Simulation summary

Crystal  Space group  Case  Functional  Remark  Result  experiment
Bi2Mg2O7  C2/m, no. 12  -  WC  doubtful: it includes the strain energy of another functional's geometry  heat of formation -1.4 eV/atom  -
GaInZn3O6  R3m, no. 160  [1-100] axis strained uniaxially by +2.4%  PET-OMat-S+D3(BJ) (machine-learned potential)  -  atomic volume 12 Å^3/atom  -
α-Ga2O3  R-3c  -  DFT-PBEsol  without LO-TO splitting  top zone-centre optical mode 669 1/cm  Ga2O3 (corundum, R-3c): highest zone-centre phonon 686.7 cm⁻¹ (film, Raman scattering)
InGa3Al2P6  R3  +0.5% uniaxial strain along [1-100]  DFT-PBEsol  -  direction-averaged hole mass m_h (harmonic mean) 0.297 m_0; strain energy per atom 0.178 meV/atom; tension-positive uniaxial stress 0.606 GPa  -
ErZnPb  F-43m  -  LAK  not the ground state  electronic density of states near the Fermi level (within about 0.2 eV) 1.555 states/eV per atom; mean carrier speed at the Fermi energy 1.868 10⁵ m/s; spin polarization near E_F -72.17 %; max. atomic spin moment m_s 2.635 μB  -
GaSc4N5  R-3m, no. 166  -  SevenNet-l3i5+D3(BJ) (machine-learned potential)  -  C44 101.1 GPa; Poisson's ratio (Voigt–Reuss–Hill average) 0.271; longitudinal sound speed in the polycrystalline material 8.581 km/s; polycrystalline shear wave velocity 4.812 km/s; Debye temperature derived from elastic moduli 719.4 K  -
PtNiGeSi  Pm  -1.2% biaxial strain in the (001) plane  AM05  -  calculated band-gap energy 0.0 eV  -
PdCo3Si4  R3, no. 146  -  SevenNet-l3i5 (machine-learned potential)  without LO-TO splitting  top zone-centre optical mode 383 1/cm  -
β-AlGaO3  -  [010] axis strained uniaxially by +1.5%  PBE0@PBE  -  calculated direct band gap 5.658 eV  AlGaO3 (alloy, R-3c): band gap 6.45 eV (film, XPS energy-loss onset)
Ta2LiCsO6  Amm2, no. 38  keeping the RbLiTa2O6 lattice  WC  -  calculated band-gap energy 2.4 eV  -
Cd4SrBaSi4  Cm, no. 8  ε_biax = +2% in the (001) plane  PBE+D3  doubtful  electronic density of states near the Fermi level (within about 0.2 eV) 0.302 states/eV per atom  -
Ga3AlIn4P6As2  Pm, no. 6  -2.4% (001) biaxial strain, out-of-plane dimension fixed  HSE06@PBE  -  calculated direct band gap 0.992 eV  -